Calculated properties

crystal & symmetry & system & functional & remark & cell volume per atom [Å3/atom] & measured \\
\hline
Pt2Rh3Ca2B4 & Fmmm, orthorhombic & - & r2SCAN meta-GGA & - & 14.0 & - \\
PtNb & P4/mmm, tetragonal & - & mBEEF & - & 15.7 & - \\
Ga2ZnSTe2Se & P1, triclinic & - & rev-vdW-DF2 & - & 27.1 & - \\
Mg2CdZn3Te6 & P3m1 & - & r2SCAN meta-GGA & - & 31.3 & - \\
PdAu4In & P-1 & - & SevenNet-l3i5 (machine-learned potential) & - & 18.1 & - \\
ordered In0.25Ga0.25Al0.5P & Amm2, orthorhombic & -0.5% biaxial strain in the (001) plane & r2SCAN meta-GGA & - & 21.5 & - \\
PbHf2C & P63/mmc, hexagonal & +0.75% biaxial strain in the (0001) plane & DFT (PBEsol) & - & 17.7 & - \\
ordered In0.25Ga0.75P0.25Sb0.75 & P3m1, trigonal & - & r2SCAN meta-GGA & - & 28.2 & - \\
AuCaSrSb & I-4m2, tetragonal & - & PET-OMAD-S (machine-learned potential) & - & 27.2 & - \\
Sc2ZrCu3 & P4/mmm & - & MACE-MPA-0 (machine-learned potential) & - & 17.4 & - \\
Ru5Pt & P-6m2 & - & MACE-MPA-0 (machine-learned potential) & - & 14.1 & - \\
InSc2YN4 & P4/mmm, tetragonal & +2% biaxial strain in the (001) plane & DFT (PBEsol) & - & 12.7 & - \\
MgRh2AgB & P4/mmm & - & DFT (PBEsol) & - & 14.0 & - \\
MgY2Ag & Fm-3m & - & AM05 & - & 24.7 & - \\
ordered Nb4Al0.5Ga0.5Ge & P422, tetragonal & - & DFT (PBEsol) & - & 16.7 & - \\
ordered Sc0.5In0.25Al0.25N & C2/m, monoclinic & -1.6% uniaxial strain along [100] & PET-MAD-S 1.6 (machine-learned potential) & - & 10.8 & - \\
Cu3K3P2 & R-3m, rhombohedral & - & MACE-MPA-0 (machine-learned potential) & - & 23.8 & volume = 23.53 Å³/atom (diffraction) \\
SnAl2Mn3 & P-3m1, trigonal & - & HSE06 hybrid DFT & doubtful: it relaxed to a cell whose proportions differ from the given one's by over 8% & 18.0 & - \\
tetragonal RuSrO3 & I4/mcm, tetragonal & -1% biaxial strain in the (110) plane & r2SCAN meta-GGA & - & 12.0 & unstrained RuSrO3 (Pnma): volume = 12.08 Å³/atom (diffraction) \\
Mo2Ta & P4/mmm, tetragonal & - & EAM (force field) & - & 16.3 & - \\
Ga2Al2N3P & P3m1 & at 5 GPa & r2SCAN-L & - & 12.5 & - \\
SnInAgZr & Pmmm, orthorhombic & - & PET-OMAD-S (machine-learned potential) & - & 20.3 & - \\
wurtzite ZnTe & P63mc & - & DFT-LDA & - & 26.7 & volume = 27.59 Å³/atom (diffraction) \\
Ir2RhSc & P4/mmm, tetragonal & - & DFT (PBEsol) & - & 14.7 & - \\
CdRb2F6 & Fm-3m, cubic & - & vdW-DF-cx & - & 18.1 & - \\
Sc2Te & P4/nmm, tetragonal & - & MACE-MPA-0 (machine-learned potential) & - & 26.2 & - \\
Mo5Sc & P4/mmm, tetragonal & - & SOGGA & - & 15.9 & - \\
Cu3Au-type InMg3 & - & - & DFT (PBEsol) & - & 22.1 & - \\
SrCuZn2In & Imm2 & - & AM05 & - & 20.7 & - \\
Zr2ZnIn & Cmmm & - & DFT (PBEsol) & - & 19.6 & - \\
CaCsCl3 & P4/mbm, tetragonal & - & PBEsol+D3(BJ) & - & 28.7 & - \\
SrFe2PAs & I4mm & - & TM & - & 16.7 & - \\